Computed values

formula, symmetry, system, method, remark, result, expt.
K2ZnS2, Ibam, -, HSE06, -, theoretical band gap 3.83 eV, "optical gap = 3.9 eV (powder, diffuse reflectance)"
alpha-V2O5, Pmmn, -, r²SCAN, -, volume 12.6 Å³ per atom, "volume = 12.80 Å³/atom (292 K, diffraction)"
Ta3Mo5, Imm2, -, HISS, -, volume 16.2 Å³ per atom, -
Ga3Se2S, P3m1, -1.5% equibiaxial strain in (0001), TASK, -, theoretical band gap 2.46 eV, -
rutile-type PdF2, -, -, WC, -, lowest optical phonon at the zone centre (negative if imaginary) 60.92 cm⁻¹, -
Cd3Hg2Te5, Imm2, -, r²SCAN, -, formation energy -0.41 eV per atom, -
CuIn4ScO8, F-43m, -, r²SCAN, -, formation energy -1.95 eV per atom, -
Mg3Y3Au2Cu, P-62m, -, r²SCAN, -, volume 22.2 Å³ per atom, -
Ti3Co3RhAl, C222_1, -, PET-OMat-S (machine-learned potential), without LO-TO splitting, highest zone-center phonon 361 cm⁻¹, -
Fe4CoNi15, P4/mmm, at 3 GPa, PBEsol, -, magnetic moment 1.12 μB per atom, -
Na2AlNiO4, P2/m, pressure: 2 GPa, MACE-MPA-0+D3(BJ) (machine-learned potential), not the ground state, volume 9.5 Å³ per atom, -
ordered Zn0.6Hg0.4S0.8Te0.2, Imm2, "biaxially strained by +1.6% in the (001) plane, cell otherwise fixed", r²SCAN, -, theoretical smallest direct gap 0.332 eV, -
Sn2Ge3S5, Immm, -, r²SCAN, -, formation energy -0.23 eV per atom, -
PbH3Br, Cmc2_1, pressure: 2.5 GPa, r2SCAN+D3(BJ), -, theoretical band gap 3.21 eV, -
CdNi2, Pnma, -, PBEsol, -, formation energy 0.10 eV per atom, -
chalcopyrite CuAlSe2, I-42d, +1% uniaxial deformation along [001], PBEsol, -, volume 21.4 Å³ per atom, unstrained CuAlSe2 (I-42d): volume = 21.54 Å³/atom (diffraction)
CaAg6Ge2, P4/mmm, -, r²SCAN, -, formation energy -0.16 eV per atom, -
Co5Cu2, Immm, -, EAM (force field), -, volume 11.3 Å³ per atom, -
C4H6I2N2Zn, Cmcm, pressure: 1 GPa, SevenNet-0+D3(BJ) (machine-learned potential), -, lowest optical phonon at the zone centre (negative if imaginary) -41.71 cm⁻¹, -
Ba3EuTi4O10, I4/mmm, -, r²SCAN, -, formation energy -3.14 eV per atom, -
BrI, Cmcm, "biaxially strained by -3% in the (001) plane, cell otherwise fixed", HSE06+D3, -, mean distance to the nearest neighbour 2.710 Å; shortest distance from Br to its first shell of neighbours 2.710 Å; longest distance from Br to its first shell of neighbours 2.710 Å, -
W3AgO8, C2/m, -, r²SCAN, -, reflectance at 589 nm 21.88 %; refractive index at 589 nm 1.307; extinction coefficient at 589 nm 1.170; refractive index at 193 nm 1.370; extinction coefficient at 193 nm 0.863, -
ZrTaSi, P-62m, -, SevenNet-l3i5 (machine-learned potential), -, bulk modulus 153 GPa, -
Mg2LaTaO6, R-3, +1% uniaxial strain along [11-20], HSE06, doubtful, hole mass (harmonic mean over directions) 2.505 m_e, -